Calculated properties

## C7H5BrSe2 (P21)
rVV10 results
volume: 14.0 Å³ per atom

## Sr4PbTe5 (I4/mmm)
PBEsol results
volume: 35.7 Å³ per atom

## K2NaLaF6 (P4/mcc)
r2SCAN results
volume: 17.7 Å³ per atom

## Fe2Pd8Ni (C2/m)
EAM (force field) results
volume: 13.9 Å³ per atom

## Sn3NO4F3 (R3)
HSE06 results
volume: 18.5 Å³ per atom

## body-centered cubic Ru
AM05 results
volume: 13.7 Å³ per atom
expt.: Ru (P63/mmc): volume 13.57 Å³/atom (diffraction)

## Hf3PdCoAuAl3 (P-6)
BEEF-vdW results
volume: 17.3 Å³ per atom

## SnVF5 (Immm), spins alternating (110) planes
r2SCAN results
volume: 16.2 Å³ per atom